Compound & Space group & System & Theory & Remark & Result & measured \\
\hline
FeCo$_2$Ni & P4/mmm & - & GGA-PBE & - & lattice constant a 3.525 Å; lattice constant c 3.567 Å; density 8.706 g/cm³; mean distance to the nearest neighbour 2.493 Å & - \\
CdHg$_2$Zn$_2$S$_5$ & Imm2 & +1.5% biaxial strain in the (010) plane & r²SCAN & - & mean electron effective mass 0.12 electron masses & - \\
SnO$_2$ (tin dioxide) & P6$_2$22 & - & AM05 & - & volume 22.8 Å³ per atom & SnO2 (P42/mnm): volume = 11.92 Å³/atom (diffraction) \\
Cr4CdSb3O12 & Im-3 & - & PBE+U & - & largest spin moment on one atom 2.880 μB & - \\
zinc-blende gallium bismuthide & F$\bar{4}$3m & on the lattice of GaSb & GGA-PBE & - & density of states within about 0.2 eV of the Fermi level 0.080 states/eV per atom & - \\
TiPtSe$_2$Te$_2$ & P$\bar{3}$m1 & at 2 GPa & rev-vdW-DF2 & - & net magnetic moment 0.05 μB per atom & - \\
ZrMoO$_5$ & Pm & +1% biaxial strain in the (010) plane & GGA-PBEsol & - & hole mass (harmonic mean over directions) 1.898 m_e; energy relative to the unstrained cell 2.302 meV/atom; mean in-plane stress, positive in tension 3.034 GPa & - \\
Ge6S3SeTe2 & C2/m & - & PET-MAD-S 1.6 (machine-learned potential) & - & volume 23.0 Å³ per atom & - \\
In$_2$Ga$_2$Se$_3$Te & P3m1 & +2.25% shear strain between [1-100] and [0001] & r²SCAN+D3(BJ) & - & energy relative to the unstrained cell 0.405 meV/atom; shear stress 0.195 GPa & - \\
YGa$_2$AlAs$_4$ & Pm & - & HSE06@PBE & - & computed smallest direct gap 0.944 eV & - \\
CPb$_2$ & Imma & - & GGA-PBEsol & doubtful & density of states within about 0.2 eV of the Fermi level 0.424 states/eV per atom & - \\
WCoSi & Amm2 & - & GGA-PBE & - & volume 12.4 Å³ per atom & - \\
SrTaNb$_2$O$_6$ & Amm2 & - & SevenNet-l3i5 (machine-learned potential) & - & lowest optical phonon at the zone centre (negative if imaginary) -48.76 cm⁻¹ & - \\
monoclinic rubidium tantalate & - & +3.6% uniaxial strain along [010] & GGA-PBEsol & doubtful & mean electron effective mass 2.65 electron masses & - \\
Zn$_2$SSe & P$\bar{4}$m2 & -1% uniaxial strain along [100] & GGA-PBEsol & without LO-TO splitting & highest zone-center phonon frequency 289 cm⁻¹ & - \\
In$_2$SeS & - & 2D sheet & GGA-PBE & without LO-TO splitting & highest zone-center phonon frequency 263 cm⁻¹ & - \\
SiO$_2$ (silica) & C2/c & - & GGA-PBE & doubtful & hole mass (harmonic mean over directions) 2.586 m_e & - \\
CdZnTe$_2$ & R3m & - & r²SCAN+D4 & - & computed band gap 1.26 eV & - \\
Sb$_4$AlP$_2$As$_3$ & I$\bar{4}$m2 & - & PET-OMat-S (machine-learned potential) & - & lowest optical phonon at the zone centre (negative if imaginary) -48.11 cm⁻¹ & - \\
Fe$_9$Co$_5$Ni$_2$ & P4/mmm & -2.4% uniaxial strain along [100] & PET-OMat-S (machine-learned potential) & - & energy relative to the unstrained cell 1.724 meV/atom; uniaxial stress, positive in tension -2.026 GPa & - \\
CuMnO$_2$ & C2/m & +1.5% uniaxial strain along [010] & GGA-PBEsol & - & largest spin moment on one atom 3.230 μB; energy relative to the unstrained cell 1.309 meV/atom & unstrained CuMnO2 (C2/m): ordered moment = 3.03 μB (for Mn, 4 K, neutron powder diffraction) \\
Ag$_2$CuSn & P2$_1$/m & +3% biaxial strain in the (100) plane & LDA & - & density of states at the Fermi level 0.266 states/eV per atom; energy relative to the unstrained cell 10.49 meV/atom; mean in-plane stress, positive in tension 3.299 GPa & - \\
CdZnS$_2$ & Pmc2$_1$ & - & GGA-PBE & - & volume 23.0 Å³ per atom & - \\
LaLuO$_3$ (lanthanum lutetium oxide) & C2/m & +2% uniaxial strain along [100], other dimensions held & r²SCAN & - & mean distance to the nearest neighbour 2.275 Å; shortest distance from La to its first shell of neighbours 2.356 Å; longest distance from La to its first shell of neighbours 2.646 Å & - \\
LiFeP$_2$O$_7$ (lithium iron(III) pyrophosphate) & P2$_1$ & spins ferromagnetic & r²SCAN & - & net magnetic moment 0.45 μB per atom & - \\
W$_2$MoSi$_6$ & C222 & -3% biaxial strain in the (010) plane & PET-OMAD-S (machine-learned potential) & without LO-TO splitting & highest zone-center phonon frequency 459 cm⁻¹ & - \\
NaBiTi2O6 & P4mm & +1.5% biaxial strain in the (001) plane & LDA & without LO-TO splitting & highest zone-center phonon frequency 785 cm⁻¹ & - \\
Mn3GaN & Pm-3m & - & r²SCAN & - & net magnetic moment 2.13 μB per atom & - \\
beta-silicon nitride & - & +0.8% uniaxial strain along [0001] & GGA-PBE & - & computed band gap 4.07 eV & unstrained Si3N4 (amorphous): band gap = 5.0 eV (approximate value) \\
Hf$_3$TiO$_8$ & P$\bar{4}$m2 & - & r²SCAN+rVV10 & - & volume 10.6 Å³ per atom & - \\
AgAu$_3$O$_2$ & R$\bar{3}$m & -0.75% biaxial strain in the (0001) plane & TPSS & - & hole mass (harmonic mean over directions) 0.347 m_e; energy relative to the unstrained cell 0.435 meV/atom; mean in-plane stress, positive in tension -0.478 GPa & - \\
Zn$_2$As$_3$I & C2/c & - & GGA-PBE & - & computed smallest direct gap 1.189 eV & - \\